Computed values

Within PBE, the (001) Co2Cu2Al surface [I4/mmm, tetragonal] (t_film = 14.6 Å) is found to have a net magnetic moment μ of 0.3 μB/atom.

Within PBE+D3(BJ), Ga substituting for Zn in Sn2ZnO3 [P21/m] (1 in 4) is found to have a unit-cell edge length a of 6.037 Å, a b of 3.961 Å, a lattice constant c of 8.601 Å, a mean distance between the dopant and its 4 nearest neighbours of 2.053 Å and a relative change in volume per atom of -1.464 %.

Within SCAN, the (100) AgCuAs2Te2 surface [Pmn21, orthorhombic] (t_film = 8.7 Å) (remark: doubtful: it includes the strain energy of another functional's geometry) is found to have a surface energy σ of 0.3 J/m^2.

Within PBEsol, an aluminum-for-germanium substitution (site 5 of 7) in ordered Si0.125Ge0.875 [P3m1, trigonal] (on 1 of 28 sublattice sites) is found to have a substitutional energy of 0.3 eV.

Within PBE, the (11-20) Nb2BP surface [P63/mmc, hexagonal] (t_film = 6.7 Å) is found to have a near-Fermi-level density of states (DOS, window half-width ≈ 0.2 eV) of 0.601 states/eV per atom.

A neutral germanium monovacancy (site 1 of 3) in ordered Ge1.5Si1.5N4 [Pm, monoclinic] (28-site supercell, all Δμ = 0 relative to the elemental phases) was studied in PET-OMat-S (machine-learned potential), where its formation energy E_f equals 8.8 eV.

Within PBE, ordered Mg0.75Cd0.25O [C2/m, monoclinic] is found to have an E_form of -2.2 eV per atom.

Neutral carbon in an interstitial position in aluminum (27 atoms/cell) was studied in PBE, where its near-Fermi-level density of states (DOS, window half-width ≈ 0.4 eV) equals 0.398 states/eV per atom.

Within PET-OMat-S (machine-learned potential), the (111) L12 Pt3Mn surface (t_film = 9.1 Å) is found to have a surface energy σ of 1.6 J/m^2.

the (110) Li4C2PN3 surface [Amm2, orthorhombic] (t_film = 4.0 Å) was studied in PBEsol, where its CBM depth below vacuum equals 1.6 eV.

Within MACE-MPA-0 (machine-learned potential), the (111) Co3Cu surface [Pm-3m, cubic] (t_film = 4.1 Å) is found to have a surface energy σ of 1.9 J/m^2.

Within HSE06@PBE, a gallium-for-indium substitution in ZnInAlS4 [R3m, rhombohedral] (on 1 of 4 sublattice sites) (remark: doubtful) is found to have a calculated maximum gap around the Fermi energy of 2.171 eV.

Within PET-MAD-S 1.6 (machine-learned potential), a neutral ruthenium interstitial in YRu2Si2 [I4/mmm, tetragonal] (25-site supercell, all Δμ = 0 relative to the elemental phases) is found to have a formation energy E_f of 3.1 eV.

Within LAK, a neutral yttrium monovacancy in YSeH [P-6m2, hexagonal] (24 atoms/cell) (remark: doubtful: the moment doesn't fit the electron count, so bands are partly filled on this k-mesh) is found to have a net magnetic moment of the simulation cell (spin only) of 2.631 μ_B and a largest on-site spin moment of 0.160 μ_B.

A neutral magnesium monovacancy in MgCu2 Laves phase (24 atoms/cell) was studied in PBE+D3(BJ), where its near-Fermi-level density of states (DOS, window half-width ≈ 0.4 eV) equals 0.360 states/eV per atom.

A neutral niobium monovacancy in Ta2NbC3 [P-3m1, trigonal] (24 atoms/cell) was studied in PBEsol, where its near-Fermi-level density of states (DOS, window half-width ≈ 0.4 eV) equals 0.285 states/eV per atom.

the (110) NaCl-type sodium bromide surface (t_film = 8.4 Å) was studied in PBE, where its calculated E_g^dir equals 3.732 eV. In the lab, bulk NaBr (Fm-3m) shows a band gap of 7.1 eV.

A neutral antimony-on-sulfur antisite defect (site 1 of 4) in GeSb2S4 [R3m, rhombohedral] (28-site supercell, all Δμ = 0 relative to the elemental phases) was studied in rev-vdW-DF2, where its formation energy E_f equals 1.2 eV.

ordered Sn0.25Si0.25Ge0.5 [I-42d, tetragonal] was studied in PBE, where its average volume per atom equals 26 Å^3/atom.

the (101) SrCo2As2 surface [I4/mmm, tetragonal] (t_film = 7.5 Å) was studied in r2SCAN (remark: doubtful), where its work function equals 3.9 eV.

Within PBE, the (010) IrMoO5 surface [Amm2, orthorhombic] (t_film = 7.9 Å) is found to have a surface energy σ of 0.5 J/m^2.

Within r2SCAN+rVV10, ordered Sn2.5Ge0.5C2 [Cm, monoclinic] is found to have a near-Fermi-level density of states (DOS, window half-width ≈ 0.4 eV) of 0.159 states/eV per atom.

Within LDA, the (11-20) surface of Cu2InAlO4 [P-3m1] (7.7 Å film) is found to have a calculated E_g^dir of 0.423 eV.

A two-dimensional crystal of SnGe2Sb6Te12 was studied in HSE06@PBE, where its ionization potential equals 5.1 eV.

Within LAK, the (11-20) ordered AlAs0.5Sb0.5 surface [R3m, rhombohedral] (t_film = 8.5 Å) is found to have an ionization potential of 5.3 eV.

The (010) surface of GaAlN2 [Cm] (4.7 Å film) was studied in PBEsol, where its ionization potential equals 5.5 eV.

A silicon-for-arsenic substitution in cadmium diarsenide [I4122, tetragonal] (on 1 of 16 sublattice sites) was studied in r2SCAN, where its unit-cell edge length a equals 8.054 Å, its lattice constant c equals 4.693 Å, its mean distance between the dopant and its 4 nearest neighbours equals 2.488 Å and its relative change in volume per atom equals -0.238 %.

A two-dimensional crystal of Hf2S2TeSe was studied in PET-MAD-S 1.6 (machine-learned potential), where its highest phonon frequency at q = 0 for the cell used in the calculation equals 296.0 cm-1.

The (110) surface of anatase TiO2 [I41/amd] (12.0 Å film) was studied in PBE, where its surface energy σ equals 1.1 J/m^2. When TiO2 (anatase, I41/amd) is measured, the mean surface energy is 0.74 J/m² (anhydrous surface).

ordered NiGe0.5Si0.5 [P21, monoclinic] was studied in PBEsol, where its average volume per atom equals 12 Å^3/atom.

A cadmium-for-silver substitution in NaAg2 [P6/mmm, hexagonal] (on 1 of 18 sublattice sites) was studied in PET-OMat-S (machine-learned potential), where its substitutional energy equals -0.2 eV.

An antimony-for-arsenic substitution in lithium hexafluoroarsenate [R-3, rhombohedral] (on 1 of 4 sublattice sites) was studied in PET-OMat-S (machine-learned potential), where its substitutional energy equals -1.3 eV.